With HSE, we obtain for NiAl₂S₄ in C2/m (on the lattice of NiCr2S4) an electronic DOS in a window of about ±0.2 eV centered on the Fermi energy of 0.272 states/eV per atom.
Calculations on Ni₃Co₃Ga₂ in Pmmm (+2.4% biaxial strain in the (001) plane) with TASK yield an electronic DOS in a window of about ±0.2 eV centered on the Fermi energy of 0.880 states/eV per atom, a spin polarization near EF of -62.96 % and a maximum local spin moment of 1.851 Bohr magnetons.
With BEEF-vdW, we obtain for Mg₅Y in P6/mmm an electronic DOS in a window of about ±0.2 eV centered on the Fermi energy of 0.564 states/eV per atom and an energy per atom referenced to the Cmmm structure of 61.44 meV/atom.
Calculations on MnCo₃ in P6₃/mmc with WC yield an electronic DOS in a window of about ±0.2 eV centered on the Fermi energy of 1.676 states/eV per atom, a spin polarization near EF of -28.17 % and a maximum local spin moment of 2.838 Bohr magnetons. Experimentally, Co0.75Mn0.25 (alloy, Fm-3m) has an ordered moment of 0.6 μB (for Co, average moment).
With LDA, we obtain for Pb4SiGe3 in Pmm2 (on the lattice of Sn4SiGe3) an electronic DOS in a window of about ±0.2 eV centered on the Fermi energy of 0.236 states/eV per atom.
With r²SCAN, we obtain for Ru₂PtPdNi₄ in Pmm2 an electronic DOS in a window of about ±0.2 eV centered on the Fermi energy of 1.645 states/eV per atom.
Calculations on Ba₂Pd₄AuBi₃ in P4̄m2 with r²SCAN yield an electronic DOS in a window of about ±0.2 eV centered on the Fermi energy of 0.470 states/eV per atom.
With LDA, we obtain for NbCo₄Al₃ in P4/mmm an electronic DOS in a window of about ±0.2 eV centered on the Fermi energy of 0.403 states/eV per atom.
Calculations on Mn2C in I4/mcm with GGA-PBEsol yield an electronic DOS in a window of about ±0.2 eV centered on the Fermi energy of 0.991 states/eV per atom, a spin polarization near EF of -7.60 % and a maximum local spin moment of 0.288 Bohr magnetons.
Calculations on CoPdNi₃ in Imm2 (+2.4% uniaxial strain along [001], other dimensions held) with r²SCAN yield an electronic DOS in a window of about ±0.2 eV centered on the Fermi energy of 1.060 states/eV per atom, a spin polarization near EF of -73.66 % and a maximum local spin moment of 2.043 Bohr magnetons.
Calculations on PtTe2 in P63mc with SCAN yield an electronic DOS in a window of about ±0.2 eV centered on the Fermi energy of 0.322 states/eV per atom.
Calculations on Cr₂Pd₃Pt₅ in Pm (spins alternating (001) planes) with r2SCAN+rVV10 yield an electronic DOS in a window of about ±0.2 eV centered on the Fermi energy of 1.115 states/eV per atom, a maximum local spin moment of 3.235 Bohr magnetons and an E − E(FM start) of -149.1 meV per Cr atom.
With TASK, we obtain for Na2TcFCl5 in I4mm an electronic DOS in a window of about ±0.2 eV centered on the Fermi energy of 1.005 states/eV per atom.
With r²SCAN, we obtain for ZnO2 in P42/mnm (remark: doubtful) an electronic DOS in a window of about ±0.2 eV centered on the Fermi energy of 0.800 states/eV per atom.
With LDA, we obtain for InBi₃Se₂Te₄ in Imm2 an electronic DOS in a window of about ±0.2 eV centered on the Fermi energy of 0.537 states/eV per atom.
Calculations on Sc₂Co₃Sn₂ in R3m (on the lattice of Ti2Co3Sn2) with GGA-PBEsol yield an electronic DOS in a window of about ±0.2 eV centered on the Fermi energy of 0.665 states/eV per atom.